1. monoclinic ordered Hf0.5Zr0.25Ti0.25N (No. 8): DFT-PBE density of electronic states g(E) within roughly 0.2 eV on either side of the Fermi level 0.357 states/eV per atom
2. orthorhombic ordered W0.25Mo0.75 (No. 65), -4.5% [010] uniaxial strain, lateral dimensions fixed: DFT-r2SCAN density of electronic states g(E) within roughly 0.2 eV on either side of the Fermi level 0.551 states/eV per atom, ⟨vF⟩ 7.812 10⁵ m/s, uniaxial stress (+ tensile, − compressive) -22.30 GPa
3. trigonal Ti2VIr3 (No. 156), pressurized to 6 GPa: DFT (LDA) density of electronic states g(E) within roughly 0.2 eV on either side of the Fermi level 0.863 states/eV per atom
4. VCoB2 (I-4m2): DFT-PBEsol density of electronic states g(E) within roughly 0.2 eV on either side of the Fermi level 0.498 states/eV per atom
5. simple cubic arsenic: PBE+D4 (remark: doubtful) density of electronic states g(E) within roughly 0.2 eV on either side of the Fermi level 0.421 states/eV per atom
6. rhombohedral HfTa2NbC4 (No. 160): rVV10 density of electronic states g(E) within roughly 0.2 eV on either side of the Fermi level 0.289 states/eV per atom
7. hexagonal Hf2NbMoN4 (No. 187): DFT (LDA) density of electronic states g(E) within roughly 0.2 eV on either side of the Fermi level 0.428 states/eV per atom
8. rhombohedral Sc4IrCuAl2 (No. 166), -1% (0001) biaxial strain: DFT-PBE density of electronic states g(E) within roughly 0.2 eV on either side of the Fermi level 0.598 states/eV per atom, ΔE vs. the undeformed cell 2.614 meV/atom, mean in-plane stress σ∥ (positive = tensile) -2.247 GPa
9. tetragonal YMoSi (No. 129), keeping the YMnSi lattice: DFT-r2SCAN density of electronic states g(E) within roughly 0.2 eV on either side of the Fermi level 0.861 states/eV per atom
10. hexagonal In2MnFeO6 (No. 187), +1.5% (0001) biaxial strain: DFT-PBEsol density of electronic states g(E) within roughly 0.2 eV on either side of the Fermi level 0.208 states/eV per atom, spin polarization around the Fermi energy 13.90 %, maximum local spin moment 3.888 μ_B, ΔE vs. the undeformed cell 4.365 meV/atom, mean in-plane stress σ∥ (positive = tensile) 4.053 GPa
11. B11 TiAg (No. 129): DFT (LDA) density of electronic states g(E) within roughly 0.2 eV on either side of the Fermi level 0.521 states/eV per atom, ⟨vF⟩ 3.655 10⁵ m/s
12. trigonal Cu2ZnSnO4 (No. 164), pressurized to 2 GPa: DFT-PBEsol density of electronic states g(E) within roughly 0.2 eV on either side of the Fermi level 0.554 states/eV per atom, maximum local spin moment 0.003 μ_B
13. CaCu5-type YCu5: DFT (LDA) density of electronic states g(E) within roughly 0.2 eV on either side of the Fermi level 0.559 states/eV per atom
14. hexagonal WBiI (No. 187), pressurized to 2 GPa: rev-vdW-DF2 density of electronic states g(E) within roughly 0.2 eV on either side of the Fermi level 0.918 states/eV per atom
15. orthorhombic GeSiCSn (No. 25): PW91 density of electronic states g(E) within roughly 0.2 eV on either side of the Fermi level 0.295 states/eV per atom, ⟨vF⟩ 7.950 10⁵ m/s
16. hexagonal Au3Ag3In2 (No. 187): DFT-PBEsol density of electronic states g(E) within roughly 0.2 eV on either side of the Fermi level 0.346 states/eV per atom
17. rhombohedral cobalt aluminide (No. 166), +1.5% [11-20] uniaxial strain: DFT (LDA) density of electronic states g(E) within roughly 0.2 eV on either side of the Fermi level 0.974 states/eV per atom, ⟨vF⟩ 3.300 10⁵ m/s, spin polarization around the Fermi energy -15.01 %, maximum local spin moment 0.518 μ_B
18. CdI2-type vanadium ditelluride, +1% [0001] uniaxial strain: DFT (LDA) density of electronic states g(E) within roughly 0.2 eV on either side of the Fermi level 0.744 states/eV per atom, ⟨vF⟩ 3.049 10⁵ m/s, spin polarization around the Fermi energy -0.21 %, maximum local spin moment 0.685 μ_B, ΔE vs. the undeformed cell 0.279 meV/atom, uniaxial stress (+ tensile, − compressive) 0.283 GPa
19. RhO2 (P42/mnm): DFT (LDA) density of electronic states g(E) within roughly 0.2 eV on either side of the Fermi level 0.573 states/eV per atom
20. monoclinic TiTaGeSi3 (No. 5): MS2 density of electronic states g(E) within roughly 0.2 eV on either side of the Fermi level 0.249 states/eV per atom
21. hexagonal TiRh (No. 187): DFT-PBEsol density of electronic states g(E) within roughly 0.2 eV on either side of the Fermi level 1.471 states/eV per atom, ⟨vF⟩ 2.638 10⁵ m/s
22. HfTiN2 (P-6m2): MS2 density of electronic states g(E) within roughly 0.2 eV on either side of the Fermi level 0.269 states/eV per atom
23. CaCu5-type LaCo5: DFT-r2SCAN density of electronic states g(E) within roughly 0.2 eV on either side of the Fermi level 1.334 states/eV per atom, spin polarization around the Fermi energy -77.94 %, maximum local spin moment 1.755 μ_B [experimental value: ordered moment 1.76 μB (for Co, 293 K, time-of-flight neutron powder diffraction)]
24. tetragonal Co3Pt2Ni3 (No. 115), (001)-plane biaxial strain: +1.6%, cell clamped out of plane: DFT (LDA) density of electronic states g(E) within roughly 0.2 eV on either side of the Fermi level 1.329 states/eV per atom, spin polarization around the Fermi energy -56.71 %, maximum local spin moment 1.672 μ_B, ΔE vs. the undeformed cell 9.051 meV/atom, mean in-plane stress σ∥ (positive = tensile) 7.978 GPa